* perovskite gadolinium manganite: r2SCAN+U bulk modulus 165 GPa [lab value: bulk modulus 175 GPa (orthorhombic perovskite, 300 K, synchrotron powder XRD in DAC)]